Calculated properties

We ran PBE on Co4Pt3Pd intermetallic (Cmmm) and found that its density of states within about 0.4 eV of the Fermi energy is 1.161 states/eV per atom, its spin polarization near the Fermi level is -59.83 % and its maximum local spin moment is 1.883 μ_B.

We ran Stillinger-Weber (force field) on the (010) surface of Hg4S2SeTe (Cm) (10.8 Å film) and found that its surface energy per unit area is 0.52 J/m².

We ran Stillinger-Weber (force field) on Cd5S4Te (R3m) and found that its lowest zone-center optical phonon frequency (negative if imaginary) is 43.06 cm⁻¹.

When AgAlCl4 (C2/m) is calculated with PBE+D3(BJ), the directional harmonic mean hole mass ⟨1/m_h*⟩⁻¹ is 2.998 m₀.

We ran PBE0@PBE on N(O) (site 2 of 3) in β-MgO4S (3.12% N substitution) and found that its calculated largest eigenvalue gap in the neighborhood of the Fermi level is 4.312 eV, its calculated E_gap (HOMO-LUMO) is 3.617 eV, its net spin magnetic moment per cell is 1 μ_B and its maximum local spin moment is 0.269 μ_B.

When the rock-salt NZr (001) surface (Fm-3m) (slab thickness = 9.1 Å) is calculated with SevenNet-l3i5 (machine-learned potential), the surface energy per unit area is 1.17 J/m².

We ran r²SCAN+rVV10 on a two-dimensional structure of trigonal I3Sb (3-layer) and found that its ionization potential (IP) is 6.17 eV.

We ran PET-OMat-S (machine-learned potential) on a (110) slab of Sc3InN4 (scandium indium nitride) (P4/mmm) (slab thickness = 9.0 Å) and found that its surface energy per unit area is 0.98 J/m².

When AsIn2Sb (P-4m2) is calculated with PBE+D4, the highest phonon frequency at q = 0 for the cell used in the calculation is 197.8 cm⁻¹ and the InAs–InSb mixing energy (F-43m endmembers as reference) is 20.40 meV/atom.

When a (010) slab of Hf4ZrN5 (hafnium zirconium nitride) (Immm) (slab thickness = 4.5 Å) is calculated with PBEsol, the work function Φ is 2.75 eV.

We ran PBEsol+D3(BJ) on a sheet of NaAgBi2Cl8 and found that its ionization potential (IP) is 6.06 eV.

We ran PBE+D3(BJ) on a two-dimensional structure of MoSe2 (molybdenum selenide) (P21/m) (1 layer thick) and found that its work function Φ is 5.03 eV. Measurements on MoSe2 (hexagonal monolayer, P63/mmc) find a work function of 4.35 eV (monolayer, film, 300 K, UPS).

When N(C)[0] in C2N3Nb5 (P-6m2) (40-atom supercell) is calculated with r²SCAN, the density of states within about 0.4 eV of the Fermi energy is 0.374 states/eV per atom.

When a (010) slab of IrCoSi2 (iridium cobalt silicide) (Pmc21) (slab thickness = 18.6 Å) is calculated with PBE, the work function Φ is 4.69 eV.

When the (10-10) surface of wurtzite MgO (P63mc) (8.6 Å film) is calculated with rigid-ion Morse (force field), the surface energy per unit area is 1.22 J/m². Experiment gives MgO (Fm-3m) a mean surface energy of 1 J/m² (298 K, in vacuum).

We ran PBE+D3(BJ) on a sheet of InSbTe3 (C2/m) (1 layer) and found that its average nearest-neighbor distance ⟨d_NN⟩ is 2.961 Å, its height difference Δz between the highest and lowest atoms is 7.249 Å, its unit cell dimension a is 4.258 Å and its unit cell dimension b is 7.236 Å.